DFT results

## Li3ErI6 (space group C2)
r²SCAN+rVV10 results
density: 4.85 g/cm³
energy above competing phases: 2 meV/atom

## BiMn2O5 (space group Pbam)
r²SCAN, by a search for non-collinear orders results
net moment with spins free to turn: 0.00 μB per formula unit

## MnFe2Ge3 (space group Cmmm)
DFT-r2SCAN results
density: 7.24 g/cm³
energy above competing phases: 52 meV/atom
cohesive energy: 4.07 eV/atom
states at Fermi level: 0.43 per eV per atom

## CuAl2Se4 (space group I-4)
r²SCAN+rVV10 results
computed band gap: 0.00 eV

## G-phase Nb6Co16Ge7 (100) surface
DFT-r2SCAN results
work function: 4.80 eV

## Th(TeO3)2 (space group P21/c)
DFT-r2SCAN results
density: 6.61 g/cm³
energy above competing phases: -32 meV/atom
cohesive energy: 5.19 eV/atom
observed: Th(TeO3)2 (cubic): density = 5.95 g/cm³ (X-ray density, powder X-ray diffraction)

## Cd2MnTe3 (space group P3m1)
DFT-r2SCAN results
density: 5.40 g/cm³
energy above competing phases: 12 meV/atom
cohesive energy: 2.60 eV/atom

## Ta2NbMoTe8 (space group Imm2)
vdW-DF3-opt2 results
density: 8.41 g/cm³
energy above competing phases: 31 meV/atom
states at Fermi level: 0.76 per eV per atom

## ZrCu4Ag (space group F-43m)
isotropic Eliashberg theory in r²SCAN results
superconducting temperature by isotropic Eliashberg theory: 1.2 K

## Zn5Te4Se (space group I-4)
DFT-r2SCAN results
electronic permittivity by r2SCAN: 7.62

## SrSi6 (space group Cmcm)
anisotropic Eliashberg theory in r²SCAN results
superconducting temperature by anisotropic Eliashberg theory in r2SCAN, with any correction for spin-orbit coupling: 1.2 K

## CaB2C6 (space group Fmm2)
AMSET without the carriers' screening of phonons (r²SCAN's bands fitted to HSE06's, with spin-orbit coupling) results
share of polar phonons in the pure crystal's scattering of electrons at 300 K: 94 %
ratio of the best axis's peak power factor with electrons at 300 K by AMSET to the worst axis's at that doping: 4.4
peak power factor with electrons at 300 K by AMSET along the best axis: 17.1 μW/(cm K²)
conductivity with 10¹⁹ electrons per cm³ at 300 K by AMSET: 239 S/cm
mobility with 10¹⁹ electrons per cm³ at 300 K by AMSET: 149 cm²/(V s)

## LaY3Sc4O12 (space group Pm)
r²SCAN+rVV10 results
largest acousto-optic figure of merit for longitudinal sound: 0.09 10⁻¹⁵ s³/kg
largest Brillouin figure n⁷p²/ρv: 27.4 10⁻⁹ m² s/kg
change of the mean refractive index with pressure: 0.56 10⁻³ per GPa
largest stress-optic coefficient: 3.45 per TPa

## As2OS2 (space group P-1)
r²SCAN+D4 results
formation energy: -0.48 eV per atom

## Y2GeO2 (space group I4/mmm)
r²SCAN+rVV10, for the best-conducting or the mean polarisation results
energy of the lowest plasmon for the best-conducting or the mean polarisation: 2.45 eV

## BaPtGe (space group P2_13)
DFT-r2SCAN results
mean ε2 of the transitions between bands from 800 to 2500 nm: 20.6
mean absorption of a small sphere in water from 700 to 1350 nm: 6.2 μm² per μm³
mean absorption of a small sphere in water from 400 to 700 nm: 16.8 μm² per μm³

## InSb2Se3 (space group P-3m1)
r²SCAN+rVV10 results
formation energy: -0.38 eV per atom

## Na2Y2B2TeO10 (space group P2_1/c)
r²SCAN+rVV10 results
density: 4.36 g/cm³
energy above competing phases: -16 meV/atom
cohesive energy: 5.90 eV/atom
observed: density = 4.339 g/cm³ (calculated from X-ray cell, X-ray diffraction)

## alpha-manganous sulfate
r²SCAN+U results
volume: 12.1 Å³ per atom
observed: volume = 12.09 Å³/atom (diffraction)

## ZnMnSi2O6 (space group P2_1/c), temperature: 300
Boltzmann equation in the hybrid HSE06 results
mean width of the phonons, as a share of their frequency, at 300 K by the Boltzmann equation in HSE06: 3.41 %
share of the lattice thermal conductivity that is tunnelling between modes at 300 K by the Boltzmann equation in HSE06: 26.76 %

## BaSr2O3 (space group P-3m1)
DFT-HSE06 results
computed least direct gap: 4.17 eV
density: 5.42 g/cm³
energy above competing phases: 20 meV/atom

## kesterite Ag2ZnGeS4
r²SCANh results
magnetic moment: 0.00 μB per atom

## Be4Te3Se (space group P-43m), temperature: 300, bands: hse06, carriers: electrons, doping: 19
perturbation theory (r²SCAN) results
electronic permittivity, as AMSET was given it: 6.6

## Ca4RhIn (space group P-1), no spin
DFT-r2SCAN results
density: 3.52 g/cm³
cohesive energy: 3.12 eV/atom
states at Fermi level: 0.411 per eV per atom